Calculations on rhombohedral Cd1 Pb4 S5 (space group R-3m, #166) with B1WC yield a computed smallest direct gap of 1.015 eV.
With TM, we obtain for CdCN2 (space group R-3m) (+0.8% biaxial strain in the (11-20) plane) a computed smallest direct gap of 2.295 eV.
With hybrid DFT (HSE06), we obtain for tetragonal O4 Si1 Zn2 (space group I-42m, #121) a computed smallest direct gap of 5.180 eV. Experiment gives O4 Si1 Zn2 (willemite, R-3) a band gap of 5.4 eV.
With PBE0, we obtain for CaZn3O4 (space group P-4m2) a computed smallest direct gap of 3.576 eV.
Calculations on cubic Mg1 Te1 (space group F-43m, #216) with DSH yield a computed smallest direct gap of 3.733 eV. As measured, it has a band gap of 3.6 eV.
Calculations on hafnon (HfSiO4) (+2% biaxial strain in (100), no Poisson relaxation) with hybrid DFT (HSE06) (remark: doubtful: the k-points may have missed a band edge, or a crossing of bands) yield a computed smallest direct gap of 7.335 eV.
With hybrid DFT (HSE06), we obtain for monoclinic ordered In0.5Ga0.25Al0.25Se (space group C2, #5) a computed smallest direct gap of 2.328 eV.
Calculations on tetragonal Ga1 Nb1 O4 (space group I-4, #82) with DFT-LDA yield a computed smallest direct gap of 4.941 eV.
With hybrid DFT (HSE06), we obtain for orthorhombic BaTiO3 (shear strain of +1.12% between the [100] and [001] directions) a computed smallest direct gap of 4.285 eV. Experimentally, unstrained BaTiO3 (tetragonal, P4mm) has a smallest direct gap of 3.05 eV (single crystal, 298 K, from k^2 extrapolation, optical absorption edge).
Calculations on trigonal Na1 Rh1 S2 (space group P-3m1, #164) with PBE0 yield a computed smallest direct gap of 2.977 eV.
With mBJ, we obtain for GeSiN2O (space group Cc) a computed smallest direct gap of 5.450 eV.
With HISS, we obtain for triclinic Al2 Be1 Se1 Te3 (space group P1, #1) (uniaxial [100] strain of +3%, laterally clamped) a computed smallest direct gap of 2.747 eV.
Calculations on Sr3BAsO3 (space group P63/mmc) (on the lattice of Ca3BAsO3) with hybrid DFT (HSE06) yield a computed smallest direct gap of 3.068 eV.
Calculations on Cd3ZnSe3Te (space group Cm) (-1.5% uniaxial strain along [100]) with DD-RSH-CAM yield a computed smallest direct gap of 1.780 eV.
With ωB97X, we obtain for SbN9 (space group R-3) a computed smallest direct gap of 8.145 eV.
Calculations on monoclinic ordered ZrS1.25Se0.75 (space group Pm, #6) with GFN1-xTB (tight binding) (remark: doubtful: it relaxed to a cell whose proportions differ from the given one's by over 8%) yield a computed smallest direct gap of 0.195 eV.
Calculations on cubic Be1 Te1 (space group F-43m, #216) with HLE17 yield a computed smallest direct gap of 4.398 eV. As measured, it has a smallest direct gap of 4.1 eV (zinc blende, 300 K, optical reflection).
Calculations on trigonal Ge1 I1 K1 O6 (space group P312, #149) (uniaxially strained by +2.4% along [1-100]) with PBEsol0 yield a computed smallest direct gap of 5.632 eV, an energy relative to the unstrained cell of 4.255 meV/atom and a uniaxial stress, positive in tension of 3.990 GPa.
With SCAN0, we obtain for monoclinic O8 Pb2 Ti3 (space group C2/m, #12) (ε_biax = +1.5% in the (010) plane) a computed smallest direct gap of 4.180 eV.
Calculations on rhombohedral Hf1 Se2 (space group R-3m, #166) (ε_biax = -3% in the (0001) plane) with r2SCAN+rVV10 yield a computed smallest direct gap of 1.634 eV. When unstrained Hf1 Se2 (1T, P-3m1) is measured, the smallest direct gap is 2.02 eV (reflectivity).
With hybrid DFT (HSE06), we obtain for trigonal B1 Ga2 P3 (space group P3m1, #156) (ε_biax = -0.75% in the (0001) plane) a computed smallest direct gap of 1.787 eV.
With hybrid DFT (HSE06), we obtain for Sn2Pb3S3Se2 (space group R-3m) a computed smallest direct gap of 0.345 eV.
Calculations on tetragonal Br1 Ca2 H2 I1 (space group P4mm, #99) with hybrid DFT (HSE06) yield a computed smallest direct gap of 4.988 eV, a hole mass (harmonic mean over directions) of 0.778 m_e, a shear modulus (Hill average) of 9.12 GPa, a Young's modulus (Hill average) of 21.67 GPa, an elastic constant C11 of 71.39 GPa and an elastic constant C12 of 6.27 GPa.
With EV93, we obtain for orthorhombic Pb1 Se1 Te3 Zn3 (space group Pmm2, #25) (constrained to the PbCd3SeTe3 lattice) a computed smallest direct gap of 1.629 eV.